Formula  Symmetry  Case  observed  Theory  Remark  Result
YNiIn2  Cmcm, #63  -  volume = 20.52 Å³/atom (diffraction)  r2SCAN meta-GGA  -  volume 21 Å³/atom
K2In2I5Br  P1, #1  -  -  DFT (PBEsol)  -  electron effective mass 0.31 m_e
L21 MnCo2Al  -  copper substituting for cobalt (CuCo), 25% Cu  -  DFT (PBEsol)  -  lattice constant a 5.686 Å; mean distance from the doped site to its 8 nearest neighbours 2.480 Å; change in volume per atom 3.286 %
LiYbW2O8  P2/c, #13  neutral missing ytterbium atom (VYb), 48-atom cell  -  r2SCAN meta-GGA  -  density of states within about 0.4 eV of the Fermi level 0.061 states/eV per atom
Cu3NiV4O14  P1, #1  -  -  HSEsol  -  electron effective mass 4.04 m_e
InCdBr3(010) slab  Pnma, #62  8.1 Å film  -  HSE06 hybrid DFT  -  calculated band gap 3.8 eV
As4SO3  P1, #1  -  -  rVV10  -  bulk modulus 26 GPa
MgLa2Zn3Ga4  C222, #21  tin substituting for gallium (SnGa) (site 2 of 3), 1 in 12  -  mBEEF  -  density of states within about 0.4 eV of the Fermi level 0.315 states/eV per atom
MgScNi  -  (001) film, about 8 Å thick (on the ordered crystal's own axes), with In for the outermost Mg  -  HSE06 hybrid DFT  -  work function 3.7 eV
Sr2VPO7  Cm  -  -  r2SCAN meta-GGA  -  lattice constant a 7.415 Å; lattice constant b 9.677 Å; lattice constant c 4.862 Å
In4Ga3AlN8  Cmm2, #35  carbon substituting for nitrogen (CN) (next to 3 Ga and 1 In), 1 in 16  -  MS-B86bl  doubtful: it includes the strain energy of another functional's geometry  substitution energy 2.8 eV
KCaClBr2(110) slab  Cmcm, #63  12.1 Å film  -  HISS+SOC  -  ionization potential 7.6 eV
BaRhCu2  -  (11-20) surface slab, about 8 Å thick (on the ordered crystal's own axes), with Ni for the outermost Cu  -  DFT (PBEsol)  -  density of states within about 0.2 eV of the Fermi level 1.165 states/eV per atom; spin polarisation near the Fermi level -12.66 %; largest spin moment on one atom 0.119 μB
TiNi4P2(001) slab  P42/mnm, #136  8.8 Å film  -  r2SCAN+rVV10  -  surface energy 2.4 J/m2
half-Heusler TiPtGe  F-43m  V substituting for Ge, 25% V  -  DFT-LDA  doubtful: the moment doesn't fit the electron count, so bands are partly filled on this k-mesh  calculated gap between filled and empty levels 0.000 eV
Ni4Au3  I4/mmm  (101) surface, 8.2 Å film  -  r2SCAN meta-GGA  -  density of states within about 0.2 eV of the Fermi level 0.666 states/eV per atom; spin polarisation near the Fermi level -50.05 %; largest spin moment on one atom 0.946 μB